Calculated properties

At the HISS level, IrCo [Fddd] shows a cell volume per atom of 13.4 Å3/atom.

According to PBEsol, ordered Ga$_{0.375}$Al$_{0.625}$P [R3m] has a cell volume per atom of 20.3 Å3/atom.

According to r²SCAN, RbLaSe2 [P-3m1] has a cell volume per atom of 34.8 Å3/atom. When RbLaSe2 (R-3m) is measured, the volume is 33.60 Å³/atom (153 K, diffraction).

At the PBEsol level, V$_{3}$GaO$_{8}$ [Cm] (uniaxial [010] strain of -3.6%) shows a cell volume per atom of 11.1 Å3/atom.

According to PBEsol, ScZn$_{2}$BiO$_{6}$ [R3] has a cell volume per atom of 11.6 Å3/atom.

At the PBEsol level, TaMoC$_{2}$ [R3m] shows a cell volume per atom of 10.6 Å3/atom.

According to MACE-MPA-0 (machine-learned potential), ordered Zn$_{0.5}$Cd$_{0.5}$Al$_{1.5}$Ga$_{0.5}$O$_{4}$ [P$\bar{1}$] has a cell volume per atom of 10.6 Å3/atom.

At the GFN1-xTB (tight binding) level, GeSi$_{2}$ [P$\bar{3}$m1] (under biaxial strain of +1% in the (0001) plane) shows a cell volume per atom of 23.1 Å3/atom.

At the PBEsol level, RbLi₂F₃ [Immm] shows a cell volume per atom of 12.2 Å3/atom.

According to PET-OMat-S (machine-learned potential), Sc$_{5}$Co$_{4}$Fe [P4/mmm] has a cell volume per atom of 15.2 Å3/atom.

At the LDA level, ordered LaNiGe$_{0.5}$Si$_{0.5}$ [P$\bar{6}$m2] shows a cell volume per atom of 19.8 Å3/atom.

According to SG4, LaNi$_{3}$Ag$_{2}$ [Cmmm] has a cell volume per atom of 16.3 Å3/atom.

According to r2SCAN+D4, Fr$_{2}$KSbH$_{2}$F$_{4}$ [I4/mmm] has a cell volume per atom of 21.5 Å3/atom.

At the PBEsol level, Hf$_{2}$GeN [P6$_{3}$/mmc] shows a cell volume per atom of 14.9 Å3/atom.

At the PET-OMat-S+D3(BJ) (machine-learned potential) level, CaFeOS [P21] (-2.4% biaxial strain in the (100) plane) shows a cell volume per atom of 17.5 Å3/atom. Experiment gives unstrained CaFeOS (P63mc) a volume of 17.29 Å³/atom (293 K, diffraction).

At the r²SCAN level, BaCaAg2Sn2 [Imm2] shows a cell volume per atom of 27.6 Å3/atom.

At the MS-PBEl level, Au$_{4}$In$_{7}$Pd [P$\bar{4}$3m] shows a cell volume per atom of 22.7 Å3/atom.

At the LDA level, GaAl$_{2}$P$_{3}$ [P3m1] (at a pressure of 2 GPa) shows a cell volume per atom of 19.7 Å3/atom.

At the HSE06 level, ordered Zn$_{1.5}$Hg$_{0.5}$WO$_{4}$ [P1] shows a cell volume per atom of 14.3 Å3/atom.

According to LDA, Lu6Pb3O2 [I4/mmm] has a cell volume per atom of 21.7 Å3/atom.

According to r²SCAN, Ta$_{3}$Rh$_{5}$ [Cmmm] (under biaxial strain of -0.8% in the (001) plane) has a cell volume per atom of 15.1 Å3/atom.

At the PET-OMat-S (machine-learned potential) level, CsLuSe2 [P-3m1] shows a cell volume per atom of 32.1 Å3/atom.

According to PET-MAD-S 1.6 (machine-learned potential), Ba$_{2}$RhTaO$_{6}$ [Fm$\bar{3}$m] has a cell volume per atom of 13.3 Å3/atom.

According to rVV10, MoBr6 [P-31m] (at 4.5 GPa) has a cell volume per atom of 25.2 Å3/atom.